Cl3RbV (space group No. 194) by LDA (remark: without LO-TO splitting) -> highest optical phonon frequency at Γ 348 1/cm
GeO4Ti (space group No. 216), at 3 GPa by BLYP -> lowest optical phonon frequency at Γ (imaginary shown as negative) -124.7 1/cm
MoW6 (space group No. 69), [010] axis strained uniaxially by +1.5% by PBEsol -> density of states N(E) averaged over approximately E_F ± 0.2 eV 0.475 states/eV per atom, total energy per atom referenced to zero strain 4.308 meV/atom, uniaxial stress (+ tensile, − compressive) 6.178 GPa
anatase-type ZrO2 (space group I41/amd), -1.5% uniaxial strain along [001] by PBEsol -> low-frequency dielectric constant 16; vs expt.: unstrained ZrO2 (phase not stated): static permittivity 25
Ca3CrMnO6 (space group R-3c) by PBE+U -> atomic volume 12 Å3/atom
GeTeO4 (space group Cmmm) by PBE -> average electron effective mass 0.97 m_0
K6Te4Zn (space group No. 186) by PET-MAD-S 1.6 (machine-learned potential) -> shear modulus (VRH average) 7.84 GPa, Hill-averaged Young's modulus 20.27 GPa, second-order elastic constant C11 31.16 GPa, second-order elastic constant C12 11.93 GPa, second-order elastic constant C13 13.12 GPa, second-order elastic constant C33 16.07 GPa
ordered Zr0.5Ti0.5O2 (space group No. 119), biaxial ε_∥ = +2%, (001) plane by PBE -> atomic volume 13 Å3/atom
LiRu2Ta (space group No. 225) by r2SCAN -> second-order elastic constant C44 63.78 GPa, ν_VRH 0.345, polycrystalline longitudinal sound velocity 5.054 km s⁻¹, speed of sound (shear waves, polycrystal) 2.460 km s⁻¹, Debye temperature from elastic constants 340.6 K
CoPdPAs (space group Pmm2) by PBEsol -> atomic volume 14 Å3/atom
SnGeS4 (space group P-3m1), +1.12% shear strain between [11-20] and [0001] by rev-vdW-DF2 (remark: doubtful) -> average electron effective mass 0.39 m_0
zinc telluride (space group No. 160) by SevenNet-l3i5 (machine-learned potential) -> atomic volume 30 Å3/atom; vs expt.: ZnTe (F-43m): volume 28.22 Å³/atom (diffraction)
Cu3Au-type MnPt3, same cell size and shape as Pt3Zn by PBE -> K_0 215 GPa
ordered CdS0.5Se0.5 (space group No. 115) by r2SCAN -> calculated energy band gap 1.2 eV
CGeSnTi (space group No. 156), same cell size and shape as GeSiCSn by PBEsol+SOC (remark: doubtful) -> density of states N(E) averaged over approximately E_F ± 0.2 eV 0.360 states/eV per atom
ClF2Na (space group No. 166) by GW (G0W0@PBE) -> calculated energy band gap 6.7 eV
BGdGeRu2 (space group No. 63) by PBE+U -> net spin moment 1.5 μ_B/atom
magnesium tin nitride (space group No. 160), [0001] axis strained uniaxially by +3% by SevenNet-0+D3(BJ) (machine-learned potential) (remark: without LO-TO splitting) -> highest optical phonon frequency at Γ 626 1/cm
BiSn (space group No. 225), [110] axis strained uniaxially by -1% by RPBE -> atomic volume 33 Å3/atom
Si2TaTi (space group No. 187), +1.12% [11-20]/[0001] shear strain by rev-vdW-DF2 -> density of states N(E) averaged over approximately E_F ± 0.2 eV 0.446 states/eV per atom, mean Fermi velocity ⟨v_F⟩ 6.236 10⁵ m/s, total energy per atom referenced to zero strain 0.702 meV/atom, shear component of the stress tensor 1.293 GPa
AgCuSi4Zr2 (space group No. 115), [110] axis strained by +1%, remaining dimensions unchanged by LDA -> density of states N(E) averaged over approximately E_F ± 0.2 eV 0.394 states/eV per atom, total energy per atom referenced to zero strain 1.457 meV/atom, uniaxial stress (+ tensile, − compressive) 2.870 GPa
wurtzite SiGe (space group P63mc) by PBE -> shear modulus (VRH average) 55.25 GPa, Hill-averaged Young's modulus 131.5 GPa, second-order elastic constant C11 153.5 GPa, second-order elastic constant C12 36.27 GPa, second-order elastic constant C13 21.11 GPa
CaI6Mg2, atomically thin sheet by PBEsol+D3 -> calculated energy band gap 3.8 eV
Sn4Te3Se (space group R3m) by PBE -> atomic volume 33 Å3/atom
Ge2Ni3PdSi2 (space group No. 6) by LDA (remark: doubtful: it includes the strain energy of another functional's geometry) -> formation energy per atom -0.5 eV/atom
CdHg5Se6 (space group No. 5) by HSE06@PBE -> calculated minimum direct energy gap 1.432 eV
Al2BaTe4 (space group No. 97) by PET-OMat-S (machine-learned potential) -> lowest optical phonon frequency at Γ (imaginary shown as negative) 26.98 1/cm
S4SnTa, atomically thin sheet, +2% in-plane biaxial strain by PET-MAD-S 1.6 (machine-learned potential) -> total energy per atom referenced to zero strain 7.260 meV/atom, average in-plane stress (tensile positive) 1.507 N/m
Mn3Sn (space group No. 194), magnetic ordering: ferromagnetic by PBEsol -> atomic volume 13 Å3/atom
ordered Hf0.75Zr0.25C (space group No. 65), [100] axis strained by +3%, remaining dimensions unchanged by PBEsol (remark: doubtful) -> total energy per atom referenced to zero strain 16.03 meV/atom
ordered W0.75Mo0.25Se2 (space group No. 44) by GFN1-xTB (tight binding) -> calculated minimum direct energy gap 1.511 eV
A15 PbV3 (space group No. 223), [111] axis strained by +1.6%, remaining dimensions unchanged by LDA (VWN) -> density of states N(E) averaged over approximately E_F ± 0.2 eV 1.415 states/eV per atom